First-principles data

Formula, Space group, Functional, Remark, Result, measured
trirutile O6Ta2Zn, -, r2SCAN0, "of the electrons alone, at long wavelengths", refractive index (RI) 2.11; birefringence magnitude 0.0755, -
Ba2O7Si2Zn, "C2/c, #15", r2SCAN+D4, -, heat of formation -3.04 eV atom⁻¹, -
cubic NZr, -, PBE+D3, -, G_iso 157 GPa; effective isotropic Young modulus Y 394 GPa; isotropic transverse contraction ratio 0.252; elastic stiffness c11 578 GPa; elastic stiffness c12 108 GPa; elastic stiffness c13 108 GPa, "shear modulus = 153 GPa (rock salt, average shear modulus), Young's modulus = 510 GPa (fcc), Poisson's ratio = 0.26, C11 = 471 GPa (rock salt), C12 = 88 GPa (rock salt)"
zinc blende GaSb, "F-43m, #216", DFT-r2SCAN, -, cell volume per atom 28.8 Å^3/atom, -
BN, "F-43m, #216", optB86b-vdW, -, G_iso 382 GPa; effective isotropic Young modulus Y 856 GPa; isotropic transverse contraction ratio 0.119; elastic stiffness c11 780 GPa; elastic stiffness c12 172 GPa; elastic stiffness c13 172 GPa, "shear modulus = 405 GPa (cubic (c-BN)), Young's modulus = 850 GPa (cubic, polycrystal, bulk, 100 nm indent depth, nanoindentation), Poisson's ratio = 0.12 (single crystal, dense-aggregate value from single-crystal elastic constants), C11 = 820 GPa (cubic, 298 K), C12 = 190 GPa (cubic, 298 K)"
O21Se6Sr4V2, "Fdd2, #43", revTPSS, -, computed direct band gap 2.84 eV, "band gap = 2.66 eV (powder, UV-vis diffuse reflectance)"
α-B3BiO6, -, revPBE, it relaxed far from the starting structure, G_iso 23.3 GPa; effective isotropic Young modulus Y 60.0 GPa; isotropic transverse contraction ratio 0.288; elastic stiffness c11 138 GPa; elastic stiffness c12 66.4 GPa; elastic stiffness c13 55.6 GPa, -
GeIn2Na2S6, "Cc, #9", DFT-r2SCAN, -, heat of formation -0.92 eV atom⁻¹, -
F4Sn, "I4/mmm, #139", DFT-PBEsol, -, heat of formation -2.38 eV atom⁻¹, formation enthalpy = -1188 kJ/mol (298.15 K)
AgLaSb2, "P4/nmm, #129", BEEF-vdW, -, length of lattice vector a 4.476 Å; cell length c 10.976 Å, "a = 4.394, c = 10.868 Å (tetragonal layered, single crystal, 240 K, single-crystal X-ray diffraction)"
BiClTe, "P63mc, #186", DFT-HSE06, -, length of lattice vector a 4.267 Å; cell length c 13.732 Å, a = 4.241 Å
rhombohedral Sm, -, HSEsol, -, length of lattice vector a 3.637 Å; cell length c 26.090 Å, "a = 3.622 Å (9-layer polytype, powder, Debye-Scherrer XRD)"